Relaxed structures from a DFT study of Gd on Sc's site in Sc2O3 (Ia-3)

They can include metastable forms and reference structures, such as a clean host or a free molecule. Learned potentials proposed many of the starting structures, and made any amorphous part.

A periodic cell (GdO48Sc31), relaxed in HSE06:
80
Lattice="0 0 -9.8336 0 9.8336 0 9.8336 0 0" pbc="T T T"
O 3.613 1.343 -8.98
O 6.313 3.622 -8.897
O 1.385 6.178 -8.905
O 8.397 8.529 -8.895
O 4.006 8.348 -8.613
O 8.896 1.379 -8.547
O 0.946 3.514 -8.539
O 8.541 5.837 -8.459
O 5.875 6.284 -8.542
O 1.195 8.809 -8.533
O 6.21 0.934 -8.447
O 3.63 3.987 -8.45
Sc 4.94 2.481 -7.735
Sc 9.799 7.348 -7.74
Gd 2.77 0 -7.378
Sc 7.723 -0.001 -7.377
Sc 2.109 4.917 -7.377
Sc 7.023 4.918 -7.378
Sc 9.798 2.486 -7.016
Sc 4.941 7.353 -7.02
O 8.541 3.997 -6.296
O 3.63 5.846 -6.305
O 6.209 8.9 -6.308
O 1.195 1.025 -6.222
O 5.875 3.549 -6.213
O 0.946 6.321 -6.216
O 8.896 8.455 -6.208
O 4.005 1.486 -6.142
O 8.397 1.305 -5.86
O 6.312 6.213 -5.858
O 1.385 3.656 -5.85
O 3.613 8.49 -5.776
Sc 4.939 0.018 -4.892
Sc 9.791 0.029 -4.889
Sc 2.443 2.149 -4.876
Sc 7.371 2.826 -4.911
Sc 0.002 4.929 -4.917
Sc 4.919 4.917 -4.918
Sc 2.467 7.011 -4.905
Sc 7.375 7.735 -4.921
O 6.313 1.302 -3.961
O 3.53 3.64 -3.965
O 8.441 6.213 -3.982
O 1.379 8.554 -4.008
O 0.935 1.394 -3.589
O 8.899 3.535 -3.623
O 3.984 6.297 -3.624
O 5.864 8.451 -3.626
O 3.623 0.953 -3.512
O 6.209 3.982 -3.527
O 1.294 5.862 -3.527
O 8.533 8.892 -3.523
Sc 4.921 2.463 -2.805
Sc 9.831 7.375 -2.829
Sc 2.101 0 -2.461
Sc 7.021 0 -2.461
Sc 2.815 4.917 -2.461
Sc 7.733 4.917 -2.461
Sc 9.83 2.459 -2.093
Sc 4.92 7.37 -2.117
O 8.533 0.941 -1.398
O 1.294 3.971 -1.395
O 6.209 5.852 -1.394
O 3.623 8.88 -1.41
O 5.863 1.383 -1.296
O 3.983 3.537 -1.298
O 8.898 6.299 -1.299
O 0.934 8.44 -1.333
O 3.53 6.194 -0.956
O 6.313 8.532 -0.961
O 1.379 1.28 -0.913
O 8.442 3.621 -0.939
Sc 7.374 2.099 0
Sc 2.467 2.823 -0.016
Sc 0.002 4.905 -0.005
Sc 4.92 4.917 -0.004
Sc 7.371 7.009 -0.011
Sc 2.443 7.686 -0.046
Sc 4.939 9.816 -0.029
Sc 9.793 9.806 -0.032

A periodic cell (GdO48Sc31, charge +1, net moment 1 μB), relaxed in HSE06:
80
Lattice="0 0 -9.8336 0 9.8336 0 9.8336 0 0" pbc="T T T"
O 3.61 1.341 -8.995
O 6.327 3.634 -8.881
O 1.382 6.185 -8.904
O 8.414 8.529 -8.897
O 5.881 6.297 -8.553
O 4.007 8.35 -8.61
O 6.217 0.922 -8.471
O 8.901 1.374 -8.541
O 0.939 3.519 -8.534
O 3.626 4 -8.474
O 8.54 5.842 -8.45
O 1.221 8.827 -8.511
Sc 4.939 2.476 -7.868
Sc 9.81 7.358 -7.738
Gd 2.776 0.016 -7.388
Sc 2.103 4.918 -7.378
Sc 7.057 4.952 -7.432
Sc 7.724 9.825 -7.378
Sc 9.791 2.482 -7.013
Sc 4.934 7.346 -7.027
O 8.463 3.969 -6.288
O 3.623 5.854 -6.297
O 6.213 8.873 -6.306
O 1.233 1.042 -6.21
O 5.747 3.381 -6.161
O 0.935 6.319 -6.217
O 8.899 8.448 -6.209
O 4.101 1.606 -6.146
O 8.414 1.288 -5.851
O 6.308 6.143 -5.871
O 1.351 3.664 -5.844
O 3.611 8.524 -5.779
Sc 9.803 0.015 -4.89
Sc 7.398 2.778 -4.856
Sc 4.881 4.941 -4.875
Sc 9.816 4.939 -4.916
Sc 2.449 7.024 -4.909
Sc 7.387 7.711 -4.926
Sc 4.969 9.812 -4.861
Sc 2.401 2.181 -4.836
O 8.433 6.206 -3.975
O 1.381 8.555 -4
O 6.322 1.277 -3.942
O 3.509 3.653 -3.948
O 0.931 1.399 -3.584
O 8.898 3.526 -3.618
O 3.972 6.306 -3.625
O 5.873 8.435 -3.632
O 3.62 0.956 -3.54
O 6.203 3.971 -3.534
O 1.284 5.863 -3.535
O 8.536 8.883 -3.532
Sc 4.916 2.458 -2.8
Sc 9.831 7.375 -2.819
Sc 2.797 4.926 -2.452
Sc 7.725 4.915 -2.455
Sc 2.107 9.832 -2.459
Sc 7.039 9.824 -2.452
Sc 9.831 2.458 -2.083
Sc 4.919 7.371 -2.118
O 8.541 0.936 -1.392
O 1.288 3.977 -1.392
O 6.205 5.856 -1.401
O 3.628 8.881 -1.416
O 5.868 1.384 -1.295
O 3.982 3.541 -1.298
O 8.895 6.298 -1.295
O 0.939 8.441 -1.323
O 3.529 6.201 -0.958
O 6.316 8.53 -0.967
O 1.383 1.283 -0.916
O 8.44 3.621 -0.936
Sc 7.394 2.09 -0.008
Sc 2.453 2.832 -0.025
Sc 0.005 4.908 -0.008
Sc 4.91 4.938 -0.022
Sc 7.376 7.023 -0.025
Sc 2.446 7.688 -0.044
Sc 4.946 9.802 -0.045
Sc 9.804 9.808 -0.029

A periodic cell (GdO48Sc31, charge +2), relaxed in DD-RSH-CAM:
80
Lattice="0 0 -9.8336 0 9.8336 0 9.8336 0 0" pbc="T T T"
O 3.637 1.252 -8.977
O 6.294 3.717 -8.87
O 1.326 6.129 -8.923
O 8.456 8.531 -8.916
O 5.34 6.864 -8.76
O 4.355 7.937 -8.712
O 1.302 8.73 -8.58
O 6.236 0.949 -8.473
O 8.914 1.357 -8.547
O 0.943 3.488 -8.541
O 3.622 3.941 -8.473
O 8.387 5.876 -8.488
Sc 4.948 2.462 -7.728
Sc 9.796 7.319 -7.75
Sc 2.107 4.877 -7.38
Gd 2.778 9.801 -7.358
Sc 7.74 9.82 -7.381
Sc 7.136 4.775 -7.287
Sc 0.007 2.432 -7.022
Sc 4.955 7.322 -6.783
O 1.251 0.967 -6.25
O 8.586 3.929 -6.291
O 3.638 5.796 -6.272
O 6.235 8.881 -6.278
O 4.019 1.451 -6.15
O 5.919 3.48 -6.191
O 0.947 6.269 -6.236
O 8.916 8.436 -6.235
O 8.447 1.268 -5.862
O 1.403 3.606 -5.857
O 6.36 6.148 -5.943
O 3.616 8.466 -5.78
Sc 4.969 0.011 -4.873
Sc 2.467 2.116 -4.878
Sc 7.407 2.757 -4.882
Sc 4.924 4.84 -4.901
Sc 0.03 4.883 -4.908
Sc 2.454 6.961 -4.899
Sc 7.427 7.712 -4.925
Sc 9.825 9.82 -4.9
O 6.327 1.276 -3.954
O 3.556 3.593 -3.968
O 8.454 6.178 -3.996
O 1.397 8.512 -4.011
O 0.96 1.354 -3.604
O 8.905 3.512 -3.618
O 4.004 6.254 -3.638
O 5.886 8.414 -3.642
O 8.554 8.86 -3.554
O 3.649 0.919 -3.507
O 6.222 3.949 -3.522
O 1.303 5.827 -3.545
Sc 0.006 7.344 -2.862
Sc 4.936 2.436 -2.812
Sc 2.794 4.865 -2.492
Sc 7.731 4.888 -2.466
Sc 2.124 9.809 -2.47
Sc 7.074 9.818 -2.493
Sc 0.013 2.428 -2.113
Sc 4.926 7.347 -2.133
O 8.551 0.93 -1.386
O 1.291 3.935 -1.381
O 0.929 8.408 -1.363
O 5.902 1.388 -1.306
O 3.976 3.498 -1.305
O 6.215 5.846 -1.335
O 8.904 6.286 -1.319
O 3.623 8.839 -1.344
O 8.446 3.601 -0.952
O 3.493 6.138 -1.02
O 6.347 8.552 -1.022
O 1.394 1.248 -0.933
Sc 2.346 7.578 -0.161
Sc 5.019 0.04 -0.118
Sc 4.838 4.851 -0.083
Sc 7.446 7.079 -0.119
Sc 7.412 2.11 -0.002
Sc 2.449 2.77 -0.018
Sc 9.815 4.855 -0.014
Sc 9.824 9.805 -0.039

A periodic cell (GdO48Sc31), relaxed in DD-RSH-CAM:
80
Lattice="0 0 -9.8336 0 9.8336 0 9.8336 0 0" pbc="T T T"
O 3.62 1.348 -8.98
O 6.308 3.619 -8.895
O 1.38 6.179 -8.904
O 8.401 8.527 -8.893
O 4.006 8.349 -8.614
O 6.213 0.936 -8.452
O 8.893 1.374 -8.543
O 0.948 3.519 -8.536
O 3.628 3.986 -8.455
O 8.539 5.84 -8.464
O 5.878 6.278 -8.539
O 1.194 8.803 -8.543
Sc 4.941 2.483 -7.734
Sc 9.798 7.348 -7.741
Gd 2.766 0 -7.378
Sc 7.72 -0.001 -7.377
Sc 2.11 4.917 -7.377
Sc 7.025 4.918 -7.377
Sc 9.798 2.486 -7.014
Sc 4.942 7.351 -7.021
O 8.538 3.994 -6.291
O 3.628 5.848 -6.299
O 6.212 8.898 -6.303
O 1.194 1.031 -6.212
O 5.878 3.555 -6.216
O 0.948 6.316 -6.219
O 8.894 8.46 -6.212
O 4.005 1.485 -6.142
O 8.4 1.307 -5.862
O 1.38 3.655 -5.851
O 6.307 6.215 -5.86
O 3.621 8.485 -5.776
Sc 4.94 0.018 -4.89
Sc 9.791 0.03 -4.889
Sc 2.443 2.152 -4.875
Sc 7.369 2.824 -4.911
Sc 0.002 4.929 -4.917
Sc 4.919 4.915 -4.918
Sc 2.468 7.011 -4.904
Sc 7.375 7.734 -4.922
O 6.308 1.304 -3.958
O 3.534 3.637 -3.961
O 8.447 6.216 -3.979
O 1.374 8.552 -4.006
O 0.937 1.389 -3.584
O 8.896 3.54 -3.62
O 3.982 6.291 -3.621
O 5.867 8.457 -3.623
O 3.619 0.956 -3.516
O 6.211 3.979 -3.533
O 1.297 5.865 -3.532
O 8.531 8.89 -3.529
Sc 4.92 2.463 -2.804
Sc 9.831 7.375 -2.827
Sc 2.101 0 -2.461
Sc 7.023 0 -2.461
Sc 2.814 4.917 -2.461
Sc 7.732 4.916 -2.461
Sc 9.83 2.459 -2.094
Sc 4.92 7.371 -2.118
O 8.531 0.943 -1.392
O 1.297 3.969 -1.389
O 6.211 5.855 -1.389
O 3.619 8.877 -1.405
O 5.867 1.377 -1.299
O 3.981 3.542 -1.301
O 8.895 6.294 -1.301
O 0.936 8.444 -1.337
O 3.535 6.196 -0.96
O 6.308 8.53 -0.964
O 1.374 1.283 -0.915
O 8.447 3.618 -0.941
Sc 7.374 2.1 0
Sc 2.469 2.823 -0.016
Sc 0.002 4.905 -0.005
Sc 4.919 4.918 -0.004
Sc 7.369 7.011 -0.011
Sc 2.443 7.682 -0.048
Sc 4.94 9.817 -0.03
Sc 9.792 9.805 -0.033

A periodic cell (GdO48Sc31, charge +1, net moment 1 μB), relaxed in DD-RSH-CAM with forces of up to 0.19 eV/Å left:
80
Lattice="0 0 -9.8336 0 9.8336 0 9.8336 0 0" pbc="T T T"
Sc 7.387 2.094 -9.832
O 3.607 1.333 -9.004
O 1.384 6.187 -8.902
O 8.417 8.531 -8.899
O 6.319 3.628 -8.82
O 5.897 6.303 -8.562
O 4.003 8.346 -8.611
O 6.213 0.917 -8.475
O 8.889 1.369 -8.536
O 0.934 3.528 -8.532
O 3.621 3.986 -8.473
O 8.555 5.86 -8.471
O 1.215 8.822 -8.533
Sc 4.903 2.434 -7.839
Sc 9.821 7.372 -7.743
Sc 7.1 4.999 -7.464
Gd 2.778 0.009 -7.375
Sc 2.102 4.913 -7.377
Sc 7.722 9.822 -7.38
Sc 9.784 2.479 -7.017
Sc 4.933 7.343 -7.03
O 8.435 3.964 -6.277
O 3.623 5.845 -6.284
O 6.219 8.862 -6.306
O 1.214 1.039 -6.216
O 4.064 1.549 -6.164
O 0.938 6.313 -6.224
O 8.895 8.453 -6.215
O 5.739 3.347 -6.115
O 6.304 6.13 -5.886
O 8.416 1.291 -5.846
O 1.337 3.659 -5.849
O 3.62 8.498 -5.782
Sc 4.957 0.007 -4.889
Sc 9.804 0.016 -4.892
Sc 2.433 2.169 -4.871
Sc 9.822 4.942 -4.915
Sc 2.447 7.022 -4.909
Sc 7.383 7.718 -4.924
Sc 7.435 2.77 -4.817
Sc 4.879 4.971 -4.842
O 8.438 6.212 -3.977
O 1.375 8.552 -4.005
O 6.32 1.29 -3.938
O 3.521 3.656 -3.948
O 0.94 1.397 -3.587
O 8.904 3.538 -3.604
O 3.968 6.306 -3.614
O 5.868 8.448 -3.635
O 3.624 0.965 -3.539
O 6.213 3.973 -3.533
O 1.286 5.867 -3.54
O 8.53 8.883 -3.539
Sc 4.917 2.462 -2.793
Sc 9.832 7.38 -2.823
Sc 2.108 0.003 -2.468
Sc 7.034 9.828 -2.458
Sc 2.794 4.923 -2.448
Sc 7.73 4.923 -2.45
Sc 0.003 2.454 -2.083
Sc 4.92 7.379 -2.118
O 8.53 0.947 -1.388
O 1.295 3.972 -1.385
O 6.209 5.858 -1.393
O 3.626 8.878 -1.413
O 5.869 1.382 -1.295
O 3.981 3.548 -1.296
O 8.896 6.297 -1.303
O 0.94 8.451 -1.335
O 3.539 6.2 -0.958
O 6.31 8.53 -0.978
O 1.375 1.289 -0.923
O 8.444 3.623 -0.929
Sc 2.451 2.83 -0.022
Sc 0.017 4.913 -0.018
Sc 4.911 4.932 -0.012
Sc 7.382 7.039 -0.041
Sc 2.445 7.688 -0.05
Sc 4.945 9.8 -0.046
Sc 9.803 9.813 -0.033

A periodic cell (GdO48Sc31, charge +1, net moment 1 μB), relaxed in HSE06 with forces of up to 0.13 eV/Å left:
80
Lattice="0 0 -9.8336 0 9.8336 0 9.8336 0 0" pbc="T T T"
Sc 7.387 2.122 -9.822
O 3.611 1.307 -8.971
O 6.306 3.692 -8.877
O 1.352 6.171 -8.905
O 8.416 8.545 -8.9
O 5.741 6.46 -8.596
O 4.098 8.232 -8.603
O 8.898 1.384 -8.54
O 0.937 3.516 -8.534
O 3.623 3.98 -8.451
O 8.461 5.865 -8.464
O 1.235 8.792 -8.539
O 6.214 0.961 -8.444
Sc 4.933 2.486 -7.722
Sc 9.789 7.35 -7.737
Sc 7.723 0.007 -7.371
Sc 2.101 4.913 -7.37
Gd 2.78 9.824 -7.361
Sc 7.06 4.881 -7.317
Sc 9.81 2.478 -7.016
Sc 4.939 7.359 -6.887
O 8.541 3.993 -6.298
O 3.625 5.835 -6.277
O 6.217 8.911 -6.28
O 1.218 1.003 -6.239
O 5.881 3.537 -6.197
O 0.939 6.317 -6.216
O 8.9 8.459 -6.211
O 4.006 1.48 -6.141
O 8.418 1.304 -5.853
O 6.327 6.201 -5.873
O 1.38 3.646 -5.844
O 3.607 8.493 -5.759
Sc 4.948 0.032 -4.872
Sc 9.802 0.02 -4.885
Sc 2.448 2.144 -4.876
Sc 7.377 2.81 -4.895
Sc 0.007 4.927 -4.908
Sc 4.909 4.896 -4.895
Sc 2.452 7 -4.888
Sc 7.394 7.745 -4.907
O 3.529 3.632 -3.959
O 8.44 6.212 -3.982
O 1.383 8.55 -3.999
O 6.319 1.305 -3.948
O 0.938 1.394 -3.594
O 8.897 3.534 -3.623
O 3.982 6.291 -3.618
O 5.869 8.451 -3.622
O 3.629 0.953 -3.5
O 6.206 3.977 -3.518
O 1.288 5.856 -3.524
O 8.538 8.896 -3.521
Sc 4.92 2.462 -2.801
Sc 9.831 7.375 -2.832
Sc 2.107 0.002 -2.458
Sc 7.036 0.009 -2.461
Sc 2.797 4.906 -2.464
Sc 7.726 4.918 -2.463
Sc 9.83 2.458 -2.095
Sc 4.916 7.375 -2.121
O 8.533 0.952 -1.385
O 1.283 3.968 -1.382
O 6.203 5.862 -1.384
O 3.621 8.878 -1.377
O 5.871 1.402 -1.284
O 3.973 3.526 -1.293
O 8.897 6.305 -1.3
O 0.932 8.436 -1.331
O 3.51 6.181 -0.971
O 6.322 8.553 -0.975
O 1.383 1.279 -0.917
O 8.432 3.627 -0.942
Sc 4.973 0.02 -0.055
Sc 7.399 7.056 -0.063
Sc 2.404 7.651 -0.084
Sc 2.45 2.811 -0.005
Sc 4.879 4.893 -0.043
Sc 9.817 4.895 -0.001
Sc 9.802 9.821 -0.028

A periodic cell (GdO48Sc31, charge +1, net moment 1 μB), relaxed in DD-RSH-CAM:
80
Lattice="0 0 -9.8336 0 9.8336 0 9.8336 0 0" pbc="T T T"
Sc 7.383 2.115 -9.826
O 3.621 1.337 -8.971
O 6.305 3.701 -8.865
O 1.34 6.174 -8.901
O 8.416 8.543 -8.903
O 5.753 6.481 -8.628
O 4.061 8.283 -8.593
O 8.895 1.38 -8.535
O 0.939 3.521 -8.528
O 3.625 3.991 -8.466
O 8.438 5.869 -8.474
O 1.211 8.792 -8.539
O 6.216 0.968 -8.446
Sc 4.933 2.49 -7.721
Sc 9.785 7.355 -7.736
Sc 7.719 0.01 -7.371
Sc 2.103 4.92 -7.373
Gd 2.774 9.826 -7.375
Sc 7.099 4.838 -7.288
Sc 9.818 2.464 -7.008
Sc 4.906 7.397 -6.904
O 8.555 3.975 -6.279
O 3.622 5.849 -6.278
O 6.21 8.913 -6.276
O 1.209 1.016 -6.214
O 5.896 3.532 -6.19
O 0.935 6.309 -6.217
O 8.889 8.463 -6.214
O 4.004 1.487 -6.139
O 8.413 1.302 -5.852
O 6.32 6.204 -5.928
O 1.384 3.648 -5.848
O 3.608 8.498 -5.746
Sc 4.942 0.031 -4.87
Sc 9.8 0.024 -4.883
Sc 2.445 2.146 -4.869
Sc 7.379 2.795 -4.879
Sc 0.017 4.923 -4.9
Sc 4.91 4.898 -4.905
Sc 2.453 7.005 -4.891
Sc 7.389 7.738 -4.916
O 3.537 3.634 -3.959
O 8.444 6.21 -3.987
O 1.374 8.546 -3.996
O 6.31 1.302 -3.941
O 0.938 1.385 -3.581
O 8.897 3.534 -3.614
O 3.982 6.285 -3.619
O 5.87 8.451 -3.621
O 3.624 0.956 -3.504
O 6.209 3.975 -3.524
O 1.295 5.86 -3.53
O 8.532 8.889 -3.527
Sc 4.92 2.454 -2.801
Sc 0.004 7.381 -2.834
Sc 2.106 -0.001 -2.451
Sc 7.032 0.006 -2.457
Sc 2.798 4.909 -2.467
Sc 7.729 4.911 -2.468
Sc 9.831 2.453 -2.091
Sc 4.917 7.373 -2.121
O 8.529 0.95 -1.378
O 1.287 3.968 -1.377
O 6.215 5.861 -1.383
O 3.621 8.871 -1.378
O 5.869 1.389 -1.284
O 3.969 3.526 -1.303
O 8.907 6.295 -1.313
O 0.938 8.441 -1.331
O 3.526 6.178 -0.965
O 6.316 8.545 -0.975
O 1.376 1.282 -0.911
O 8.438 3.622 -0.94
Sc 4.882 4.86 -0.073
Sc 7.436 7.064 -0.098
Sc 2.429 7.663 -0.051
Sc 2.449 2.812 -0.005
Sc 9.822 4.891 -0.002
Sc 4.953 9.831 -0.032
Sc 9.803 9.816 -0.026
